DFT results

1. barium manganite in P63mc, #186: DFT-LDA static dielectric constant 34.0
2. alpha-beryllium hydride: hybrid DFT (HSE06) bulk modulus 25 GPa
3. A15 niobium-germanium: BLYP volume 18.0 Å³/atom; vs experimental value: volume = 17.25 Å³/atom (diffraction)
4. VOCl in Pmmn, on the r2SCAN+U+rVV10 structure: LAK calculated least direct gap 1.21 eV; vs experimental value: band gap = 2.0 eV (orthorhombic layered oxyhalide (FeOCl type), optical absorption)
5. Li2MoO4 in R-3: DFT (r2SCAN) lattice constant a 14.334 Å, lattice constant c 9.541 Å; vs experimental value: a = 14.338, c = 9.588 Å
6. chalcopyrite copper aluminum ditelluride: r2SCAN+D3 calculated band gap 1.74 eV; vs experimental value: band gap = 2.06 eV
7. spinel LiTi2O4 in Fd-3m: vdW-DF3-opt2 net magnetic moment 0.00 μB/atom
8. CsCl-type LaAg: r2SCAN+D4 bulk modulus 57 GPa; vs experimental value: bulk modulus = 48.9 GPa (270 K, from measured elastic constants)